r²SCAN run on 4H-AlN [P63mc] finished: n (E ⊥ c) = 2.052, nc = 2.075 [measured: AlN (hexagonal, P63mc): refractive index = 2.13 (single crystal, at 589 nm, in the basal plane), refractive index = 2.2 (single crystal, at 589 nm, along c)]
r2SCAN and r2SCAN+rVV10 run on ordered Cd0.5Zn0.5Se [R3m] finished: n (E ⊥ c) = 2.550, nc = 2.573
r2SCAN and r2SCAN+rVV10 run on Rb2Te2 [P-62m] finished: n (E ⊥ c) = 1.766, nc = 2.400
r2SCAN and r2SCAN+rVV10 run on ordered CdTe0.25Se0.75 [Pmm2] finished: refractive index na (E ∥ a) = 2.623, n (E ∥ b) = 2.616, nc = 2.614
r²SCAN run on LiNbO3-type TiZnO3 finished: n (E ⊥ c) = 2.398, nc = 2.255
r²SCAN run on Li7SbO6 [R3] finished: n (E ⊥ c) = 1.718, nc = 1.746
r²SCAN run on PrBS3 [Pna2_1] finished: refractive index na (E ∥ a) = 2.390, n (E ∥ b) = 2.510, nc = 2.498
r²SCAN run on MgBa2P2 [Cmc2_1] finished: refractive index na (E ∥ a) = 2.761, n (E ∥ b) = 2.685, nc = 2.798
r²SCAN run on tetragonal TiPbO3 finished: n (E ⊥ c) = 2.458, nc = 2.394 [measured: refractive index = 2.6676 (at 632.8 nm, in the basal plane, 298 K), refractive index = 2.5623 (at 1152 nm, along c, 298 K)]
r²SCAN run on ordered MoSe0.5S1.5 [P3m1] finished: n (E ⊥ c) = 3.891, nc = 2.462
r²SCAN run on Ag2MgTiSe4 [I-4] finished: n (E ⊥ c) = 2.754, nc = 2.664
r2SCAN and r2SCAN+rVV10 run on AlGaSe3 [Cc] finished: n (E ∥ b) = 2.486, refractive index with the optical electric field at polar angle 72° from the z-axis and azimuthal angle 0° from the x-axis = 2.491, nc = 2.543
r²SCAN run on SnInO2F [P4mm] finished: n (E ⊥ c) = 2.146, nc = 2.064
r²SCAN run on Al2Si2O5(OH)4 [P1] finished: refractive index with the optical electric field at polar angle 87° from the z-axis and azimuthal angle −148° from the x-axis = 1.564, refractive index with the optical electric field at polar angle 82° from the z-axis and azimuthal angle −58° from the x-axis = 1.570, refractive index with the optical electric field at polar angle 9° from the z-axis and azimuthal angle 100° from the x-axis = 1.579
r2SCAN and r2SCAN+rVV10 run on Ga2TeS2 [I4_1md] finished: n (E ⊥ c) = 2.477, nc = 2.402
r²SCAN run on RbAuI4O12 [C2] finished: n (E ∥ b) = 1.803, refractive index with the optical electric field at polar angle 78° from the z-axis and azimuthal angle 180° from the x-axis = 2.029, refractive index with the optical electric field at polar angle 12° from the z-axis and azimuthal angle 0° from the x-axis = 2.108
r²SCAN run on Hf2Sb2S7 [Imm2] finished: refractive index na (E ∥ a) = 2.858, n (E ∥ b) = 3.326, nc = 2.418
r²SCAN run on tetragonal Lu2Ge2O7 finished: n (E ⊥ c) = 1.890, nc = 1.880
r²SCAN run on MoZnMg2O6 [R3] finished: n (E ⊥ c) = 2.130, nc = 1.964
r2SCAN and r2SCAN+rVV10 run on BaAg2GeTeS3 [P1] finished: refractive index with the optical electric field at polar angle 73° from the z-axis and azimuthal angle −156° from the x-axis = 2.466, refractive index with the optical electric field at polar angle 70° from the z-axis and azimuthal angle 107° from the x-axis = 2.631, refractive index with the optical electric field at polar angle 27° from the z-axis and azimuthal angle −29° from the x-axis = 2.725
r²SCAN run on Ag4SiS4 [C2] finished: refractive index with the optical electric field at polar angle 75° from the z-axis and azimuthal angle 0° from the x-axis = 2.514, refractive index with the optical electric field at polar angle 15° from the z-axis and azimuthal angle 180° from the x-axis = 2.778, n (E ∥ b) = 2.833
r²SCAN run on wurtzite BN finished: n (E ⊥ c) = 2.100, nc = 2.136 [measured: BN (P63/mmc): refractive index = 1.5333 (single crystal, at 1000 nm, along c, imaging spectroscopic ellipsometry); BN (hexagonal, P63/mmc): refractive index = 2.2 (in the basal plane, about 540-590 nm where possible)]
r²SCAN run on defect chalcopyrite Ga2ZnS4 [I-4] finished: n (E ⊥ c) = 2.340, nc = 2.362
r2SCAN and r2SCAN+rVV10 run on GaAlSb2 [I-42d] finished: n (E ⊥ c) = 3.497, nc = 3.481
r²SCAN run on Ba4PdP2 [I-42d] finished: n (E ⊥ c) = 3.107, nc = 3.739
r²SCAN run on Zn3TeS2 [Cc] finished: refractive index with the optical electric field at polar angle 55° from the z-axis and azimuthal angle 0° from the x-axis = 2.511, n (E ∥ b) = 2.516, refractive index with the optical electric field at polar angle 35° from the z-axis and azimuthal angle 180° from the x-axis = 2.527
r²SCAN run on InGeF7 [P2_1] finished: refractive index with the optical electric field at polar angle 83° from the z-axis and azimuthal angle 0° from the x-axis = 1.513, refractive index with the optical electric field at polar angle 7° from the z-axis and azimuthal angle 180° from the x-axis = 1.519, n (E ∥ b) = 1.523
r²SCAN run on Ga2ZnSe3S [P1] finished: refractive index with the optical electric field at polar angle 74° from the z-axis and azimuthal angle −74° from the x-axis = 2.520, refractive index with the optical electric field at polar angle 89° from the z-axis and azimuthal angle 16° from the x-axis = 2.528, refractive index with the optical electric field at polar angle 16° from the z-axis and azimuthal angle 108° from the x-axis = 2.557
r2SCAN and r2SCAN+rVV10 run on GaAgSiSe4 [I-4] finished: n (E ⊥ c) = 2.640, nc = 2.632
r2SCAN and r2SCAN+rVV10 run on SnPF7 [P1] finished: refractive index with the optical electric field at polar angle 49° from the z-axis and azimuthal angle 72° from the x-axis = 1.575, refractive index with the optical electric field at polar angle 61° from the z-axis and azimuthal angle −47° from the x-axis = 1.583, refractive index with the optical electric field at polar angle 55° from the z-axis and azimuthal angle −160° from the x-axis = 1.592
r²SCAN run on KIO2F2 [Pca21] finished: refractive index na (E ∥ a) = 1.628, n (E ∥ b) = 1.567, nc = 1.624 [measured: refractive index = 1.597 (at 1064 nm, greatest principal value)]
r2SCAN and r2SCAN+rVV10 run on BeHgTe2 [Cm] finished: refractive index with the optical electric field at polar angle 80° from the z-axis and azimuthal angle 0° from the x-axis = 3.013, n (E ∥ b) = 3.068, nc = 3.181